Simulation summary

When InGaAl3Sb5 (R3m, rhombohedral) (-3% (0001) biaxial strain) is calculated with PBEsol, the volume is 28.9 Å3/atom.
Measurements on unstrained PuSb (Fm-3m) find a volume of 30.15 Å³/atom (diffraction). When PuSb (Fm-3m) (+1.5% biaxial strain in the (001) plane) is calculated with PBEsol, the volume is 29.7 Å3/atom.
When Ti5SnGa2O2 (Amm2, orthorhombic) is calculated with HSE12s, the volume is 14.6 Å3/atom.
When CoPtNi2Si4 (Pm) (-2% uniaxial strain along [100]) is calculated with PBEsol, the volume is 12.4 Å3/atom.
In experiments on CO2 (Pa-3), the volume is 14.82 Å³/atom (150 K, diffraction). We ran HSE06+D3 on carbon dioxide (CO2) (P42/mnm, tetragonal) (remark: doubtful: two programs disagree under rVV10) and found that its volume is 15.1 Å3/atom.
We ran PBEsol on TiPd2 (I4/mmm, tetragonal) (-1.5% axial strain in the [100] direction) and found that its volume is 14.9 Å3/atom.
We ran HSE06 on Ba2TaO4 (I4/mmm, tetragonal) (-1.6% axial strain in the [001] direction) and found that its volume is 15.8 Å3/atom.
Experimentally, unstrained TiGe2 (Fddd) has a volume of 15.97 Å³/atom (diffraction). We ran r2SCAN on C54 titanium digermanide (Fddd, orthorhombic) (-3% axial strain in the [010] direction) and found that its volume is 15.4 Å3/atom.